Simulation summary

* Cd₂HgS₂Te(100) slab in I-4m2, No. 119, 4.3 Å thick: vdW-DF3-opt1 ionization energy 5.46 eV
* ZrTa2Ir2Ga2 in R-3m, (10-11) surface, 11.1 Å film: DFT-HSE06 work function 4.52 eV
* Ti₆Al₇ in R-3m, No. 166, Al(Ti)⁰ center (16-fold site), 52 atoms per supercell: DFT-HSE06 density of states within about 0.4 eV of the Fermi level 0.386 states/eV per atom
* L12 MnNi₃(311) slab in Pm-3m, No. 221, 4.2 Å thick: DFT-HSE06 net moment 1.62 μB/atom
* LiCuAg2Cl4 in I-42m: DFT-PBEsol reflectance at 589 nm 12.28 %, refractive index at 589 nm 2.064, extinction coefficient at 589 nm 0.153, refractive index at 193 nm 2.230, extinction coefficient at 193 nm 0.694
* TiTa₂WN₄(11-20) slab in P3m1, No. 156, 5.8 Å thick: DFT-r2SCAN mean distance to the nearest neighbour 2.064 Å, distance between the film's outermost nuclei 4.244 Å, shortest distance between two atoms 1.971 Å
* Hg₅O₄Br₂ in Ibam, No. 72, In(Hg) center (site 1 of 3), 1 out of 20: mBEEF (remark: doubtful: it includes the strain energy of another functional's geometry) substitution energy -2.55 eV
* PtAu₂Zn in P4/mmm, No. 123, v(Zn)⁰ center, 32 atoms per supercell: DFT-r2SCAN mean outward shift of the defect site's first shell of neighbours -0.021 Å, largest shift of a host atom 0.085 Å
* Hf2NiC in Cmcm, (110) surface, 16.4 Å film: HISS (remark: doubtful: it includes the strain energy of another functional's geometry) surface energy 2.85 J/m2
* ZrMo₂O₈ in C2/c, No. 15, Ta(Zr) center, 1 out of 4: DFT-r2SCAN lattice constant a 11.47 Å, lattice constant b 7.848 Å, lattice constant c 7.447 Å, mean distance from the doped site to its 8 nearest neighbours 2.122 Å, change in volume per atom -1.430 %
* MgCd₃STe₃(11-20) slab in R3m, No. 160, 8.9 Å thick: DFT-PBEsol electron affinity 3.94 eV
* HfNi₁₁P in C2/m, No. 12, v(Ni)⁰ center (next to 8 Ni and 2 P), 26-atom simulation cell, with respect to the elemental phases: MACE-MPA-0 (machine-learned potential) defect formation energy 0.58 eV
* Ba2MnS3 in Pnma: DFT-HSE06 (remark: not the ground state) calculated widest gap near the Fermi level 2.543 eV, calculated gap between filled and empty levels 2.543 eV, largest spin moment on one atom 4.399 μB; vs experiment: ordered moment 3.38 μB (orthorhombic Pnma, single crystal, for Mn, 4 K, single-crystal neutron diffraction)
* Y₆NiSi₂ in P-62m, No. 189: optB86b-vdW volume 24.0 Å³/atom
* ScRu₄Sn₃(100) slab in I4/mmm, No. 139, 11.2 Å thick: SOGGA work function 4.53 eV
* MgSnF₆ in R-3, No. 148, Sb(Sn) center, 1 out of 4: DFT-HSE06 calculated widest gap near the Fermi level 4.460 eV, calculated gap between filled and empty levels 1.494 eV, net spin moment of the cell 1 μB